{"compound": "Ga2SnTe (gallium tin telluride)", "space_group": "R3m", "system": "(0001) surface plane", "method": "r2SCAN+rVV10", "surface energy γ [J/m²]": 0.43}
{"compound": "Mn-Fe compound MnFe3", "space_group": "Pm-3m", "method": "r2SCAN", "largest site-resolved magnetic moment [μ_B]": 3.72, "saturation magnetisation μ_0M_s [T]": 0.71, "magnitude of the spin polarization at the Fermi level [%]": 86, "FM stabilisation energy against the most favourable competing order [meV per magnetic atom]": -23}
{"compound": "ZnMnSe2 (zinc manganese selenide)", "space_group": "I-42d", "method": "r2SCAN", "bulk modulus B [GPa]": 58, "expt.": "Zn0.5Mn0.5Se (alloy): bulk modulus = 55 GPa (ultrasonic)"}
{"compound": "Ru2Fe3Nb2Ti3Sb5", "space_group": "Imm2", "system": "double counting: fixed, bands: r2scan, kelvin: 600", "method": "r2SCAN+DMFT at 600 K with a fixed double counting", "relative DMFT spectral weight of the magnetic ions at the poorer gap edge (taken as 0 for no gap or a gap set by a wide band) [%]": 0.00}
{"compound": "Cu5FeRh6O13 (copper iron rhodium oxide)", "space_group": "P-6m2", "method": "r2SCAN+U", "formation energy from the elements [eV per atom]": -0.96}
{"compound": "inverse perovskite Ba3SiO", "method": "HSE06", "computed Eg (direct) [eV]": 0.67}
{"compound": "ZrIr4S8 (zirconium iridium sulfide)", "space_group": "P-3m1", "method": "r2SCAN+rVV10", "mean atomic volume [Å3/atom]": 18.5}
{"compound": "C40 CrSi2(11-20) surface", "space_group": "P6_222", "system": "without spin polarization", "method": "r2SCAN", "surface energy γ [J/m²]": 2.26}
{"compound": "SrMgO (strontium magnesium oxide)", "space_group": "P4/nmm", "system": "without spin polarization", "method": "r2SCAN", "formation energy from the elements [eV per atom]": -1.83}
{"compound": "half-Heusler NbCoSb", "space_group": "F-43m", "method": "r2SCAN", "largest site-resolved magnetic moment [μ_B]": 0.62, "saturation magnetisation μ_0M_s [T]": 0.22, "magnitude of the spin polarization at the Fermi level [%]": 92, "FM stabilisation energy against the most favourable competing order [meV per magnetic atom]": 21}
{"compound": "Al2Mg2C2S", "space_group": "R-3m", "method": "derived from diffusion Monte Carlo on cohesion (with LDA's fixed nodes) and from the RPA on formation and cohesion (on r2SCAN's orbitals)", "RPA underbinding in the cohesive energy [eV per atom]": 0.25}
{"compound": "YIn3O6 (yttrium indium oxide)", "space_group": "P2_1/c", "method": "r2SCAN", "calculated density [g/cm^3]": 6.75, "crystal binding energy relative to isolated atoms [eV per atom]": 5.15}
{"compound": "Sc2SnSe5 (scandium tin selenide)", "space_group": "Cm", "method": "r2SCAN+rVV10", "calculated density [g/cm^3]": 5.01, "energy above the convex hull of competing phases [meV/atom]": 141, "crystal binding energy relative to isolated atoms [eV per atom]": 4.44}
{"compound": "FeAlO3 (iron aluminum oxide)", "space_group": "C2/m", "method": "r2SCAN+U", "calculated density [g/cm^3]": 4.18}
{"compound": "Al2Ge2O7(-1 2 1) surface", "space_group": "P-1", "method": "r2SCAN", "surface energy γ [J/m²]": 1.39}
{"compound": "Ba3ZrO5 (barium zirconium oxide)", "space_group": "Immm", "method": "r2SCAN", "magnetic moment per atom [μB per atom]": 0.00}
{"compound": "MnTiO2", "space_group": "I41/amd", "method": "r2SCAN+U", "formation energy from the elements [eV per atom]": -2.23}
{"compound": "orthorhombic GaLiSe2", "method": "HSE06", "computed Eg (direct) [eV]": 3.19, "calculated density [g/cm^3]": 4.15, "energy above the convex hull of competing phases [meV/atom]": -85, "expt.": "band gap = 3.13 eV (295 K, optical transmittance), density = 4.24 g/cm³ (single crystal, calculated from X-ray cell)"}
{"compound": "ZrB8", "space_group": "Cm", "method": "r2SCAN", "calculated density [g/cm^3]": 3.95, "energy above the convex hull of competing phases [meV/atom]": 96, "crystal binding energy relative to isolated atoms [eV per atom]": 6.39, "electronic density of states at the Fermi level N(EF) [per eV per atom]": 0.10}
{"compound": "FeAl2Sb3", "space_group": "P3m1", "method": "r2SCAN", "calculated density [g/cm^3]": 4.56, "energy above the convex hull of competing phases [meV/atom]": 206, "crystal binding energy relative to isolated atoms [eV per atom]": 3.23}
{"compound": "Ag2ZnPtO4 (silver zinc platinum oxide)", "space_group": "P2/m", "system": "without spin polarization", "method": "r2SCAN", "calculated density [g/cm^3]": 8.65, "crystal binding energy relative to isolated atoms [eV per atom]": 3.79}
{"compound": "Li3Nb3Mo4B20 (lithium niobium molybdenum boride)", "space_group": "Imm2", "method": "r2SCAN", "mean atomic volume [Å3/atom]": 8.6}
{"compound": "SnSF2", "space_group": "P2_1/m", "method": "r2SCAN+rVV10", "magnetic moment per atom [μB per atom]": 0.00}
{"compound": "Mo2N (molybdenum nitride)", "space_group": "P6_3/mmc", "system": "without spin polarization", "method": "r2SCAN", "mean atomic volume [Å3/atom]": 12.0, "expt.": "Mo2N (I41/amd): volume = 11.76 Å³/atom (diffraction)"}
{"compound": "BeB2O4", "space_group": "I4cm", "method": "r2SCAN", "shear modulus G [GPa]": 33, "Young's modulus [GPa]": 85}
{"compound": "SrGePN3", "space_group": "P3_121", "method": "r2SCAN", "formation energy from the elements [eV per atom]": -0.77}
{"compound": "Hf2TiO5 (hafnium titanium oxide)", "space_group": "Pnma", "method": "r2SCAN+U", "largest site-resolved magnetic moment [μ_B]": 0.98, "saturation magnetisation μ_0M_s [T]": 0.00, "FM stabilisation energy against the most favourable competing order [meV per magnetic atom]": -87}
{"compound": "MgPdBi2", "space_group": "Cmce", "method": "r2SCAN+rVV10", "magnetic moment per atom [μB per atom]": 0.00}
{"compound": "VO2 (vanadium oxide)", "space_group": "P4_2/m", "system": "bands: r2scan, kelvin: 600", "method": "r2SCAN+DMFT on the frontier bands at 600 K, paramagnetic", "frontier-band DMFT gap in the paramagnetic phase [eV]": 1.3, "persistent local magnetic moment (frontier-band DMFT) [μ_B]": 1, "expt.": "VO2 (monoclinic): band gap = 0.7 eV (semiconducting phase below 67 C)"}
{"compound": "Y2CrMnC4 (yttrium chromium manganese carbide)", "space_group": "Pmm2", "method": "r2SCAN", "mean atomic volume [Å3/atom]": 12.8}
{"compound": "K3Ir2O6F3", "space_group": "R-3c", "method": "r2SCAN", "mean atomic volume [Å3/atom]": 15.4}
{"compound": "TaNb4Mn4P4 (tantalum niobium manganese phosphide)", "space_group": "I4/m", "system": "(1 2 1) surface plane", "method": "r2SCAN", "surface energy γ [J/m²]": 2.00}